Computed values

hexagonal TiW<sub>17</sub>Se<sub>36</sub> (P-6m2, No. 187) by HSE06+D3 -> volume 18.9 Å³ per atom
cubic MnNb<sub>31</sub>N<sub>32</sub> (Pm-3m, No. 221) by r2SCAN meta-GGA -> formation energy -1.08 eV per atom
La2SnSb (Cmcm) by r²SCAN+rVV10 -> bulk modulus 58 GPa
rhombohedral Tm<sub>2</sub>Mn<sub>2</sub>Co<sub>15</sub> (R-3m, No. 166) by r2SCAN meta-GGA -> density 9.19 g/cm³, energy above competing phases 7 meV/atom, states at Fermi level 0.59 per eV per atom
Ca4Sb2Te (I-42d) by r2SCAN meta-GGA -> volume 30.5 Å³ per atom
(10-13) trigonal Ni<sub>7</sub>SnO<sub>16</sub> surface (P-3m1, No. 164), non-spin-polarized by r²SCAN+U+rVV10 (remark: may be polar) -> surface energy 1.19 J/m²
orthorhombic LiPd<sub>2</sub>Cu<sub>5</sub> (Pbam, No. 55) by r2SCAN meta-GGA -> formation energy -0.15 eV per atom
Ru2VIn (Fm-3m) by HSE06 hybrid DFT (remark: without spin-orbit coupling) -> calculated band gap 0.17 eV
Ba8Cu8O19 (P1) by r2SCAN meta-GGA (remark: the magnetic order is undecided) -> net magnetic moment 0.06 μB per atom
rhombohedral CsGeI<sub>3</sub> (cesium germanium iodide) (R3m, No. 160) by G0W0 with spin-orbit coupling -> calculated band gap 1.32 eV [expt.: band gap 1.6 eV]
rhodochrosite (manganese carbonate) (R-3c, No. 167) by HSE06 hybrid DFT -> largest atomic moment 4.33 μB, magnetisation 0.00 T, lead of parallel spins over the best other order -13 meV per magnetic atom [expt.: ordered moment 5 μB (calcite, for Mn)]
4H-tin disulfide by r2SCAN meta-GGA -> shear modulus 17 GPa, Young's modulus 42 GPa
K4Zr5O12 (P-3m1) by r2SCAN meta-GGA -> density 4.34 g/cm³, energy above competing phases -27 meV/atom, cohesive energy 6.32 eV/atom
(100) tetragonal Heusler Rh<sub>2</sub>FeSn surface by r2SCAN meta-GGA -> work function 4.46 eV
cubic CaPtSb (F-43m, No. 216) by r²SCAN+rVV10 -> calculated band gap 0.00 eV
(01-18) rhombohedral ZrTa<sub>3</sub>C<sub>4</sub> surface (R-3m, No. 166), slab: large by BEEF-vdW, on RPBE's structures -> adsorption energy of CO by BEEF-vdW -0.78 eV
(111) triclinic Ca<sub>16</sub>CoSi<sub>7</sub>O<sub>32</sub> surface (P1, No. 1) by r2SCAN meta-GGA -> surface energy 0.95 J/m²
CoNbO4 (I41md) by r2SCAN meta-GGA -> density 5.85 g/cm³, energy above competing phases 68 meV/atom, cohesive energy 5.92 eV/atom
Sn4OF6 (P212121) by HSE06 hybrid DFT -> calculated band gap 4.16 eV
Ti8Sn (Cmcm) by r²SCAN+rVV10 -> largest atomic moment 0.65 μB, magnetisation 0.00 T, size of the spin polarisation at Fermi level 0.00 %, lead of parallel spins over the best other order -9 meV per magnetic atom
cubic Zr<sub>26</sub>FeP<sub>27</sub> (Fm-3m, No. 225) by r2SCAN meta-GGA -> formation energy -1.45 eV per atom
Rb4Mn3F10 (I4/mmm) by r²SCAN+U -> formation energy -3.03 eV per atom
trigonal HgAs<sub>2</sub> (P-3m1, No. 164) by r²SCAN+D4 -> density 7.09 g/cm³
triclinic Ag<sub>8</sub>MnHf<sub>4</sub>O<sub>4</sub>(PO<sub>4</sub>)<sub>7</sub> (P1, No. 1) by r2SCAN meta-GGA -> formation energy -2.19 eV per atom
cubic CuAgBe<sub>4</sub> (F-43m, No. 216) by r2SCAN meta-GGA -> formation energy -0.04 eV per atom
trigonal K<sub>2</sub>Ga<sub>4</sub>O<sub>7</sub> (P-31m, No. 162) by r²SCAN+rVV10 -> formation energy -2.12 eV per atom
monoclinic Cu<sub>2</sub>ZnSiTe<sub>2</sub>Se<sub>2</sub> (C2, No. 5) by HSE06 hybrid DFT -> calculated band gap 1.46 eV
trigonal Ru15CuB24 (P3m1, trigonal) by r2SCAN meta-GGA -> density 8.18 g/cm³, energy above competing phases 51 meV/atom, cohesive energy 6.46 eV/atom, states at Fermi level 0.19 per eV per atom
triclinic BiSeS<sub>5</sub> (P1, No. 1) by r²SCAN+rVV10 -> volume 28.4 Å³ per atom
MgCd4Se5 (I-4) by HSE06 hybrid DFT -> calculated band gap 1.94 eV
triclinic CoNi<sub>7</sub>Si<sub>8</sub> (P-1, No. 2), Si<sub>i</sub> by r2SCAN meta-GGA -> change of the cell's net moment with one Si atom added 0.00 μB
pyrochlore holmium titanate by HSE06 hybrid DFT (remark: 4f levels left out) -> calculated least direct gap 4.49 eV